## tantalum tetratelluride in P4/mcc
SCAN results
volume: 29.7 Å³ per atom
experimental value: TaTe4 (P4cc): volume = 28.89 Å³/atom (diffraction)

## Pb3S2Se in Immm, +1.5% uniaxial strain along [100], other dimensions held
optB88-vdW results
lowest optical phonon at the zone centre (negative if imaginary): -38.54 cm⁻¹

## Hf2Zr3Ti3Si8 in Pmm2
PBEsol results
density of states within about 0.4 eV of the Fermi level: 0.522 states/eV per atom

## Heusler TiFe2Sn, -0.5% biaxial strain in the (001) plane
PBE results
volume: 13.7 Å³ per atom
experimental value: unstrained TiFe2Sn (Fm-3m): volume = 14.01 Å³/atom (diffraction)

## Al2PAs in Cm
HSE06@PBE results
computed band gap: 2.12 eV

## Ge3Si3N8 in Pm
WC results
formation energy: -0.76 eV per atom

## In6P3As2Sb in P3m1
GFN1-xTB (tight binding) results
volume: 28.2 Å³ per atom

## Co5Ge2Si3 in C2/m
r2SCAN results
remark: doubtful: it relaxed to a cell whose proportions differ from the given one's by over 8%
density of states within about 0.2 eV of the Fermi level: 0.210 states/eV per atom
spin polarisation near the Fermi level: 15.32 %
largest spin moment on one atom: 0.987 μB

## cubic perovskite RbFeF3
r2SCAN results
remark: not the ground state
magnetic moment: 0.00 μB per atom
experimental value: RbFeF3 (phase not stated): saturation moment per atom = 0.103 μB (1.46 K, weak spontaneous moment)

## Ga3PAs2 in Imm2
r2SCAN results
remark: doubtful: it includes the strain energy of another functional's geometry
formation energy: -0.47 eV per atom

## InGaSSe, freestanding sheet, -0.5% biaxial strain in its plane
PBEsol results
remark: doubtful
electron affinity: 4.39 eV

## cubic strontium zirconium trioxide in Pm-3m
optB88-vdW results
volume: 14.5 Å³ per atom
experimental value: SrZrO3 (Pnma): volume = 13.79 Å³/atom (diffraction)